DFT results

We ran SevenNet-0 (machine-learned potential) on Li2ICl in P4/mmm (remark: doubtful: the cell and its end members may not have kept one structure) and found that its E_mix (ref. LiCl and LiI, both Fm-3m) is 71.24 meV/atom.

We ran PBE on zinc-blende BeS in F-43m (-3% uniaxial strain along [111]) and found that its strain energy is 8.359 meV/atom and its applied uniaxial stress (σ > 0 for tension) is -5.936 GPa.

When sodium hydride in #225 is calculated with r2SCAN, the computed electronic band gap is 4.40 eV.

We ran optB88-vdW on HfSiC₂ in #156 (+0.8% biaxial strain in the (0001) plane) and found that its average electron effective mass is 0.36 mₑ.

When NbV₃ in #225 is calculated with PET-OMAD-S (machine-learned potential), the formation energy per atom is 0.05 eV per atom.

We ran r2SCAN on β-nickel monoaluminide and found that its N(E) within ~0.2 eV of EF is 0.400 states/eV per atom and its average Fermi velocity is 7.224 10⁵ m/s.

We ran PBEsol on BAlN₂ in #160 (remark: without LO-TO splitting) and found that its highest Γ-point phonon frequency is 1151 cm^-1.

We ran LDA on ordered ZnTe₀.₅Se₀.₅ in #115 and found that its mean atomic volume is 24.3 A^3/atom.

When B3N2As in I-4m2 is calculated with PBEsol, the bulk modulus is 255 GPa.

When indium(III) antimonide in #216 (on the lattice of GaSb) is calculated with PBEsol, the mean NN distance is 2.647 angstrom and the average In-site bond length (4 nearest neighbors) is 2.647 angstrom.

When cubic potassium tantalum oxide is calculated with LAK, the computed electronic band gap is 2.80 eV. In the lab, it shows a band gap of 3.6 eV (perovskite).

We ran PET-OMAD-S (machine-learned potential) on antifluorite rubidium telluride (-1% uniaxial strain along [001]) and found that its mean atomic volume is 49.7 A^3/atom.

When delafossite copper indium oxide in #166 is calculated with PBEsol (remark: without LO-TO splitting), the highest Γ-point phonon frequency is 656 cm^-1. Experimentally, it has a highest zone-centre phonon of 678 cm⁻¹ (3-layer polytype, powder, Raman).

We ran PBE on delta-tungsten carbide (+2% biaxial strain in the (0001) plane) and found that its mean atomic volume is 10.9 A^3/atom. In the lab, unstrained WC (P-6m2) shows a volume of 10.38 Å³/atom (diffraction).

We ran PBE on RuAl in P4/mmm (on the lattice of RuIr) (remark: doubtful) and found that its average Fermi velocity is 4.375 10⁵ m/s.

We ran PBEsol+SOC on AlBPSb in P3m1 (+0.8% uniaxial strain along [0001]) and found that its computed smallest valence-to-conduction band gap at the same k-point is 1.055 eV.

We ran PBEsol on In2AlN3 in P-3m1 (remark: doubtful) and found that its mh* (harmonic average over directions) is 0.688 mₑ.

We ran r2SCAN on Pt in Fm-3m and found that its mean atomic volume is 15.3 A^3/atom. In the lab, it shows a volume of 15.08 Å³/atom (diffraction).

When HgF2 in Fm-3m (-1.6% uniaxial strain along [111]) is calculated with PBEsol, the lowest q = 0 optical phonon frequency ν_opt (minus sign if imaginary) is 186.3 cm^-1.

We ran PBEsol on potassium telluride in #225 (-1% uniaxial strain along [001]) and found that its lowest q = 0 optical phonon frequency ν_opt (minus sign if imaginary) is 106.7 cm^-1.

When TiWN in #156 (on the lattice of TiWC) is calculated with r2SCAN, the ρ0λ within the basal plane is 10.16 10⁻¹⁶ Ω m² and the c-axis resistivity–mean free path product is 9.085 10⁻¹⁶ Ω m².

We ran PET-OMat-S (machine-learned potential) on TiTaW2 in P4/mmm and found that its bulk modulus is 205 GPa.

We ran PET-OMat-S (machine-learned potential) on TiMoN in #156 (remark: without LO-TO splitting) and found that its highest Γ-point phonon frequency is 577 cm^-1.

When HfZrCN in #123 is calculated with r2SCAN, the bulk modulus is 257 GPa.